Computed values

Compound	Symmetry	System	Method	Remark	Result	lab value
Ir2Pt	I4/mmm	-	hybrid DFT (HSE06)	-	atomic volume 14.4 Å³ per atom	-
Cu2AgSn2	P-3m1	-	optB88-vdW	doubtful	density of states N(E) averaged over approximately EF ± 0.2 eV 0.375 states/eV per atom	-
MnTe5	P2/m	-	PBEsol+DMFT	-	calculated E_gap 0.00 eV	-
NaGaSiO4	I-4	-	hybrid DFT (HSE06)	-	calculated E_gap 5.97 eV	-
stannite CuMn2InSe4	-	(001) biaxial strain, ε = -0.75%	hybrid DFT (HSE06)	without LO-TO splitting	top zone-centre optical mode 224 1/cm	-
CoNi3Al2	P2/m	-	DFT (r2SCAN)	doubtful	ΔEf -0.42 eV per atom	-
Al2BiAsTe4	P2/m	-	DFT (PBEsol)	-	density of states N(E) averaged over approximately EF ± 0.4 eV 0.481 states/eV per atom; Voigt–Reuss–Hill shear modulus 17.95 GPa; Young's modulus (Voigt–Reuss–Hill average) 48.31 GPa; highest phonon frequency at q = 0 for the cell used in the calculation 234.7 1/cm; polycrystalline Poisson's ratio ν (Hill average) 0.345; longitudinal acoustic velocity (polycrystalline average) 3.382 km s⁻¹	-
ε-InSe	-	+0.8% [0001] uniaxial strain	r²SCAN+D3(BJ)	-	calculated E_gap 0.89 eV	unstrained InSe (P-6m2): band gap 1.31 eV (4 K, near-band-edge photoluminescence peak)
Hf3ZrO8	P-43m	-	DFT (r2SCAN)	-	calculated lowest direct bandgap 4.935 eV	-
MnRuAl	P4/nmm	on the lattice of MnFeAl	vdW-DF	-	density of states N(E) averaged over approximately EF ± 0.2 eV 0.969 states/eV per atom	-
MnAlF5	Immm	+1.6% biaxial strain in the (100) plane	DFT (PBEsol)	-	calculated E_gap 2.52 eV	-
Zr2SSeTe2	R3m	-	rVV10	-	cell parameter a 3.810 Å; c-axis lattice parameter 39.97 Å; ρ 5.439 g cm⁻³; average nearest-neighbor distance 2.762 Å	-
TaNbC	Fmmm	-	optB88-vdW	-	atomic volume 13.1 Å³ per atom	-
Sc2GaAlN4	P4/mmm	(001) biaxial strain, ε = +1.2%	hybrid DFT (HSE06)	-	cell parameter a 3.105 Å; c-axis lattice parameter 8.635 Å; ρ 4.840 g cm⁻³; average nearest-neighbor distance 2.131 Å; shortest center-to-vertex distance in the N coordination polyhedron 2.090 Å; maximum distance from N to its first-shell neighbors 2.227 Å	-
HfZrV10	C2/m	-	hybrid DFT (HSE06)	-	calculated E_gap 0.00 eV	-
Ga3Al2P3As2	Imm2	-	MS2	doubtful: it includes the strain energy of another functional's geometry	ΔEf -0.52 eV per atom	-